First-principles data

Q: What does MACE-MPA-0+D3(BJ) (machine-learned potential) give for ZrOHI (R-3m)?
A: The volume per atom is 15.5 Å³/atom.

Task: estimate the rev-vdW-DF2 result for AlSiS (R-3m) (at 1 GPa).
Answer: lowest zone-center optical phonon frequency (negative if imaginary) 76.91 1/cm, directionally averaged lattice thermal conductivity κL at 300 K 24.12 W m⁻¹ K⁻¹, κL perpendicular to c at 300 K 33.51 W m⁻¹ K⁻¹, lattice thermal conductivity parallel to c (300 K) 5.337 W m⁻¹ K⁻¹ and orientation-averaged phonon thermal conductivity at 300 K for isotopically pure material 24.60 W m⁻¹ K⁻¹

Task: estimate the r2SCAN meta-GGA result for infinite-layer CaCuO2 (-1.6% biaxial strain in the (110) plane).
Answer: volume per atom 11.3 Å³/atom

Q: What does HSE06 hybrid DFT give for ordered Zr0.5Ti0.5SiO4 (Immm) (on the lattice of ZrTiGe2O8)?
A: The calculated min. direct gap is 2.800 eV.

Task: estimate the r²SCAN+D3(BJ) result for VSnSSe3 (Cm) (remark: doubtful: the cells may differ in a second way, such as a distortion that only some of them made, so their differences needn't come from the stated change; without LO-TO splitting).
Answer: highest Γ-point phonon frequency 323 1/cm

Task: estimate the DD-r²SCANH+SOC result for BeAg2SnS4 (I-42m).
Answer: calculated min. direct gap 1.796 eV

Task: estimate the r2SCAN meta-GGA result for SnSiO4 (P-421m).
Answer: a-axis lattice constant 4.463 Å, cell length c 5.912 Å, density ρ 5.944 g/cm^3 and average nearest-neighbor distance ⟨dNN⟩ 1.829 Å

Task: estimate the PBEsol+DMFT result for RbTcF6 (Fm-3m) (remark: doubtful: the run may have ended in a false, metastable or unconverged electronic or spin state).
Answer: quasiparticle mass enhancement 4.280

Q: What does DFT-LDA give for NbAsS (Immm)?
A: The mean density of states in a window of roughly ±0.2 eV centred on EF is 0.719 states/eV per atom.

Q: What does HSE06 hybrid DFT give for Cd2ZnSeTeS (Cc)?
A: The average distance from Te to its 4 nearest neighbors is 2.785 Å and the average distance from S to its 4 nearest neighbors is 2.510 Å.

Task: estimate the DFT (PBEsol) result for PbSi4C4Sn (P3m1).
Answer: lowest zone-center optical phonon frequency (negative if imaginary) 22.54 1/cm

Q: What does PBEsol+DMFT give for B2 ZrRu (Pm-3m)?
A: The calculated energy gap is 0.00 eV.

Task: estimate the DFT (PBEsol) result for Hg6SeSTe4 (C2).
Answer: volume per atom 28.2 Å³/atom

Task: estimate the SCAN+rVV10 result for ordered Mg0.5Zn0.5O (P4/mmm) (+0.5% uniaxial strain along [110]).
Answer: strain energy per atom 0.164 meV atom⁻¹ and uniaxial stress σ (positive in tension) 1.133 GPa

Q: What does HSE06 hybrid DFT give for ordered In0.75Ga0.25P0.75As0.25 (Cm)?
A: The calculated energy gap is 1.11 eV.

Q: What does DFT (PBEsol) give for La2Rh3Ge (R-3m) (-4.5% biaxial strain in the (0001) plane) (remark: without LO-TO splitting)?
A: The highest Γ-point phonon frequency is 286 1/cm.

Task: estimate the HSE06 hybrid DFT result for NbB4 (P63/mmc) (remark: without LO-TO splitting).
Answer: highest Γ-point phonon frequency 950 1/cm

Task: estimate the PET-OMAD-S (machine-learned potential) result for NaLiTeO4 (I-4) (+2.4% uniaxial strain along [110]).
Answer: strain energy per atom 0.980 meV atom⁻¹ and uniaxial stress σ (positive in tension) 0.730 GPa

Task: estimate the BEEF-vdW result for rock-salt NbC (Fm-3m) (+1.5% uniaxial strain along [111]).
Answer: mean density of states in a window of roughly ±0.2 eV centred on EF 0.379 states/eV per atom, average band velocity magnitude at EF 7.790 10⁵ m/s, strain energy per atom 3.055 meV atom⁻¹ and uniaxial stress σ (positive in tension) 6.139 GPa

Task: estimate the TASK result for Mg2ZrO4 (Imma) (remark: doubtful).
Answer: reciprocal of the direction-averaged inverse hole effective mass 1.971 m₀

Q: What does SevenNet-0 (machine-learned potential) give for Sc2HfO (P63/mmc) (remark: doubtful: it relaxed to a cell whose proportions differ from the given one's by over 8%)?
A: The elastic constant C44 is 8.96 GPa, the Hill-averaged Poisson ratio is 0.444, the longitudinal sound speed in the polycrystalline material is 5.131 km/s, the polycrystalline transverse sound velocity is 1.633 km/s and the Debye temperature derived from elastic moduli is 211.3 K.

Task: estimate the r²SCAN+rVV10 result for RuWP2 (P63/mmc).
Answer: mean density of states in a window of roughly ±0.2 eV centred on EF 0.433 states/eV per atom

Task: estimate the mBEEF result for ordered Ta0.5Nb0.5PtPd4 (C2/m) (+1.5% uniaxial strain along [100]).
Answer: mean density of states in a window of roughly ±0.4 eV centred on EF 0.632 states/eV per atom

Task: estimate the PET-OMat-S (machine-learned potential) result for Ag2CdGeS2Te2 (Fmm2).
Answer: bulk modulus B 43 GPa

Q: What does WC give for ordered AgI0.5Cl0.5 (P4/mmm)?
A: The calculated energy gap is 0.38 eV.

Task: estimate the r2SCAN meta-GGA result for tetragonal zircon BiVO4 (I41/amd) (+0.75% biaxial strain in the (001) plane).
Answer: calculated min. direct gap 2.941 eV

Q: What does DD-RSH-CAM give for CdZn2Te3 (Cc) (+0.75% biaxial strain in the (001) plane)?
A: The calculated energy gap is 2.17 eV.

Task: estimate the DFT (PBEsol) result for Zn2SbTe (Amm2) (on the lattice of Cu2SbTe).
Answer: average nearest-neighbor distance ⟨dNN⟩ 2.590 Å and average nearest-neighbor distance at the 7-coordinate Zn site 2.711 Å

Task: estimate the WC result for LiNiP (P4/nmm) (remark: doubtful: it includes the strain energy of another functional's geometry).
Answer: heat of formation -0.63 eV per atom

Q: What does DFT (PBEsol) give for Tl2Ga2AlAs5 (R3m)?
A: The heat of formation is -0.11 eV per atom.

Task: estimate the HISS result for Mo2B (P-31m).
Answer: calculated energy gap 0.00 eV
In experiments on Mo2B (I4/mcm), the band gap is 0 eV (a metal, no gap).

Q: What does DFT (PBEsol) give for Sr2PtSe (P4/mmm) (remark: doubtful: two programs disagree under PBEsol)?
A: The conduction-band effective mass is 0.17 m₀.